## KBa$_3$Hf$_2$Nb$_2$O$_{12}$ (P-4m2)
G0W0 from r2SCAN results
G0W0 band narrowing at the Fermi level (r2SCAN starting point): 5 %
occupied quasiparticle bandwidth from one-shot GW on r2SCAN: 0.34 eV
Z(E$_F$) from r2SCAN-based G0W0: 0.57

## stannite Cu2ZnGeSe4 (I-42m)
HSE06 results
average volume per atom: 22.1 A^3/atom
lab value: volume = 21.73 Å³/atom (diffraction)